We ran HSE06 on the point defect B<sub>Si</sub> in CuInSiSe<sub>4</sub> (space group I-4) (1/5 substitution) and found that its computed maximum gap around the Fermi energy is 2.094 eV and its computed energy separation between the highest filled and lowest empty states is 0.000 eV.
When Na<sub>2</sub>CrO<sub>4</sub> (space group I-42m) is calculated with HSE06, the computed maximum gap around the Fermi energy is 4.516 eV and the computed energy separation between the highest filled and lowest empty states is 4.516 eV.
When Ga2S3 (space group I41md) is calculated with mBJ, the computed maximum gap around the Fermi energy is 3.886 eV and the computed energy separation between the highest filled and lowest empty states is 3.886 eV. Measurements on Ga2S3 (α, monoclinic, Cc) find an optical gap of 3.44 eV.
When the point defect Ge<sub>Sb</sub> in Cs<sub>2</sub>Ba<sub>3</sub>Cu<sub>2</sub>Sb<sub>2</sub>S<sub>10</sub> (space group P-1) (1/4 substitution) is calculated with M05-2X (remark: doubtful), the computed maximum gap around the Fermi energy is 3.098 eV and the computed energy separation between the highest filled and lowest empty states is 3.098 eV.
We ran HSE06 on the point defect B<sub>Si</sub> (site 2 of 2) in HfSiC<sub>2</sub> (space group P6<sub>3</sub>mc) (1/12 substitution) and found that its computed maximum gap around the Fermi energy is 1.274 eV, its computed energy separation between the highest filled and lowest empty states is 1.274 eV, its net spin magnetic moment per cell is 1 Bohr magnetons and its highest spin moment of any atom is 0.320 Bohr magnetons.
When the point defect P<sub>Ga</sub><sup>×</sup> in ordered Ga<sub>0.25</sub>Al<sub>0.75</sub>P<sub>0.25</sub>As<sub>0.75</sub> (space group Pmm2) (supercell size: 32 atoms) is calculated with SCAN, the computed maximum gap around the Fermi energy is 0.582 eV and the computed energy separation between the highest filled and lowest empty states is 0.306 eV.
We ran HSE06 on the point defect Sb<sub>Te</sub> in MgGa<sub>2</sub>Te<sub>4</sub> (space group I-4) (1/20 substitution) and found that its computed maximum gap around the Fermi energy is 1.550 eV and its computed energy separation between the highest filled and lowest empty states is 0.000 eV.
We ran RS-DDH on InGaS<sub>3</sub> (space group P6<sub>1</sub>) and found that its computed maximum gap around the Fermi energy is 3.428 eV and its computed energy separation between the highest filled and lowest empty states is 3.428 eV. When InGaS3 (P61) is measured, the band gap is 2.73 eV (imaging spectroscopic ellipsometry).